- Hg2Zn2SeSTe2 in P3m1, 2 + 2 superlattice: SevenNet-0 (machine-learned potential) volume 29.3 Å³/atom
- CoNiSi2Ge2 in P4/mmm, #123, 2 + 2 superlattice: GGA-PBE volume 14.2 Å³/atom
- vanadium tantalum titanium carbide V2TaTiC4 in P2/m, #10, 1 + 1 superlattice: SevenNet-l3i5 (machine-learned potential) volume 9.9 Å³/atom
- Sr2CuO2Te in P4/mmm, #123: GGA-PBE volume 20.1 Å³/atom
- FePdNiPt in P4/mmm, 2 + 2 superlattice: EAM (force field) volume 13.1 Å³/atom
- SbAsS2I2 in Pmc21, 4 + 4 superlattice: PBE+D3(BJ) volume 27.7 Å³/atom
- HfGeZr2O8 in P1, #1, 1 + 1 superlattice: GGA-PBE volume 11.5 Å³/atom
- Cd2MgZnSeTe3 in Pm, #6, 1 + 1 superlattice: PET-OMat-S (machine-learned potential) volume 32.3 Å³/atom
- ordered ZnSe0.5Te0.5 in P-4m2, #115: PBE+D3(BJ) volume 25.6 Å³/atom
- rhombohedral Bi in R-3m: PET-MAD-S 1.6 (machine-learned potential) volume 36.8 Å³/atom; vs lab value: volume 35.38 Å³/atom (diffraction)
- In2Ga2Sb3P in Cmm2, 1 + 1 superlattice: r²SCAN volume 29.5 Å³/atom
- intermetallic TiWAl2Co2 in P-4m2, #115, 2 + 2 superlattice: EAM (force field) volume 14.6 Å³/atom
- Au2AgIn in Pmm2: WC volume 18.3 Å³/atom
- M'-YTaO4 in P2/c: MACE-MPA-0 (machine-learned potential) volume 12.7 Å³/atom; vs lab value: volume 12.22 Å³/atom (diffraction)
- intermetallic FeCoNi in I4mm, #107: PET-OMat-S (machine-learned potential) volume 11.1 Å³/atom
- TiVCN in P4/mmm, #123: GFN1-xTB (tight binding) volume 8.8 Å³/atom
- ordered CdS0.5Te0.5 in P-4m2, #115: PET-MAD-S 1.6 (machine-learned potential) volume 30.0 Å³/atom
- InGaAl2AsP2Sb in Pm, #6, 1 + 1 superlattice: GGA-PBEsol volume 24.2 Å³/atom
- iron nickel germanide FeNiGe in P6_3/mmc, #194: PET-OMat-S (machine-learned potential) volume 12.1 Å³/atom
- Mg4ZnCdAs4 in P-4m2, 1 + 1 superlattice: GGA-PBE volume 21.1 Å³/atom
- Li2VSe2 in Fmm2: GGA-PBEsol volume 20.0 Å³/atom
- PdPtGeSi in Pm, 2 + 2 superlattice: GGA-PBE volume 16.0 Å³/atom
- antimony in P6/mmm, #191: revPBE volume 29.5 Å³/atom; vs lab value: Sb (R-3m): volume 30.20 Å³/atom (diffraction)
- Pb2Sn2TeSSe2 in P4/mmm, #123, 2 + 2 superlattice: PET-OMat-S (machine-learned potential) volume 29.6 Å³/atom